Simulation summary

1. Ge3 Mn1 Te4 in R3m, no. 160: r2SCAN+rVV10 computed bandgap 0.57 eV
2. barium aluminum tin telluride Ba2Al6SnTe12 in C2, no. 5: r2SCAN meta-GGA net magnetization 0.00 Bohr magnetons per atom
3. niobium molybdenum oxide NbMoO4 in I41md, no. 109: r2SCANh mean atomic volume 11.8 Å3/atom
4. potassium indium telluride KInTe in Pnma, no. 62, (112) surface plane: r2SCAN meta-GGA surface energy σ 0.20 J/m^2
5. V3BeN in Cmcm, spin-orbit: if heavy: linear response in r2SCAN λ_ep 0.40
6. intermetallic YNiGa2 in Cmcm, no. 63: DFT-LDA mean atomic volume 16.1 Å3/atom [measured: volume 17.18 Å³/atom (diffraction)]
7. yttrium telluride YTe2 in P4/nmm, no. 129, start: r²SCAN: G0W0@r2SCAN G0W0 electron lifetime at 2 eV 30.1 fs, G0W0 electron inelastic scattering length at 2 eV 10.5 nm, G0W0 hole lifetime at 2 eV 21.3 fs, inelastic scattering length of holes at 2 eV in the G0W0 approximation 9.8 nm, G0W0 electron inelastic scattering length at 5 eV 1.8 nm
8. O1 S5 Zr3 in Cm, no. 8: r2SCAN+rVV10 mean atomic volume 21.8 Å3/atom
9. lanthanum tungsten oxide La2W3O12 in C222, no. 21: r2SCAN0 mean atomic volume 20.8 Å3/atom
10. potassium copper tin oxide KCu3Sn2O6 in C2/m, no. 12: r2SCAN meta-GGA mean atomic volume 14.2 Å3/atom
11. bixbyite-type Al2O3: HSE06 hybrid DFT computed bandgap 7.32 eV [measured: Al2O3 (phase not stated): band gap 8.8 eV]
12. intermetallic WOs in Pmma, no. 51, (100) surface plane: r2SCAN meta-GGA surface energy σ 2.70 J/m^2
13. Hg8Mo3O13 in P-1: HSE06 hybrid DFT computed bandgap 2.12 eV
14. indium gallium sulfide InGa4S5 in Pnnm, no. 58, (210) surface plane: r2SCAN+rVV10 (remark: may be polar) surface energy σ 0.58 J/m^2
15. lead bismuth oxide PbBi6O12 in P-1, no. 2, (001) surface plane: r2SCAN meta-GGA surface energy σ 0.27 J/m^2
16. iridium germanide IrGe4 in P3121, no. 152: r2SCAN meta-GGA shear modulus μ 69 GPa, Young's modulus of elasticity 174 GPa